Within rigid-ion Morse (force field), tetragonal GeO2 (germanium dioxide) (space group I41/amd) is found to have an atomic volume of 10.2 A^3/atom. Measurements on GeO2 (P42/mnm) find a volume of 9.20 Å³/atom (diffraction). Within DFT-r2SCAN, rhombohedral Mg4AlSb (space group R-3m) (remark: doubtful) is found to have a density of electronic states g(E) within roughly 0.4 eV on either side of the Fermi level of 0.176 states/eV per atom. hexagonal AlVC2 (space group P63mc) was studied in HSEsol, where its computed widest band gap in the vicinity of the Fermi level equals 1.094 eV and its computed E_gap (HOMO-LUMO) equals 1.094 eV. Within DFT-PBE, a (11-20) slab of L11 CoPt (space group R-3m) (8.1 Å film) is found to have a work function of 4.85 eV. A (0001) slab of hcp copper (10.5 Å film) was studied in DFT-PBE, where its mean distance to the closest neighbouring atom equals 2.570 angstrom, its film thickness t from the outermost nuclear positions equals 8.384 angstrom and its smallest interatomic separation equals 2.569 angstrom. Within DFT-r2SCAN, a (11-20) slab of hexagonal CaCuP (space group P63/mmc) (8.0 Å film) is found to have an E_surf of 1.19 J/m2. Au_Cu (8-fold site) in CaCu5-type LaCu5 (3.33% Au) was studied in DFT-PBE, where its density of electronic states g(E) within roughly 0.4 eV on either side of the Fermi level equals 0.583 states/eV per atom. orthorhombic Pb2Si2GeC3 (space group Fmm2) was studied in MACE-MPA-0 (machine-learned potential), where its VRH shear modulus G equals 34.71 GPa, its Young's modulus E in the Hill approximation equals 94.23 GPa and its maximum zone-centre vibrational frequency of the computational cell equals 638.3 cm^-1. The (11-20) surface of Cd3S2Te (space group P-3m1) (8.0 Å film) was studied in MACE-MPA-0 (machine-learned potential), where its E_surf equals 0.29 J/m2. In_Al in cubic Fe3Al (triiron aluminide) (space group Fm-3m) (1 in 8) was studied in DFT-PBE, where its substitutional energy equals 1.79 eV. The (010) surface of SrCaH4 (space group Pmc21) (13.9 Å film) was studied in BLYP+D3(BJ), where its E_surf equals 1.03 J/m2. C substituting for N (next to 3 Mo and 3 Nb) in TiNb2MoN4 (space group P-3m1) (6.25% C) was studied in DFT-PBE, where its density of electronic states g(E) within roughly 0.4 eV on either side of the Fermi level equals 0.390 states/eV per atom. N_O (3-fold site) in rhombohedral MgZnGe2O6 (space group R3) (1 in 24) was studied in DFT-PBEsol, where its cell spin magnetic moment equals 1 μ_B and its largest local magnetic moment (spin contribution) equals 0.531 μ_B. Within PET-OMAD-S (machine-learned potential), a (11-20) slab of hexagonal TiAl (titanium aluminide) (space group P-6m2) (7.1 Å film) is found to have an E_surf of 1.70 J/m2. Within SCAN, Sc2YInO6 (space group R3) (remark: doubtful: it includes the strain energy of another functional's geometry) is found to have a mixing energy relative to ScInO3 and ScYO3 in the R3c structure of 11.18 meV per atom. Within PBEsol0, orthorhombic Al2Ga2P3As (space group Amm2) (remark: doubtful: it includes the strain energy of another functional's geometry) is found to have a mixing energy relative to Ga4P3As and Al4P3As in the Amm2 structure of 3.376 meV per atom.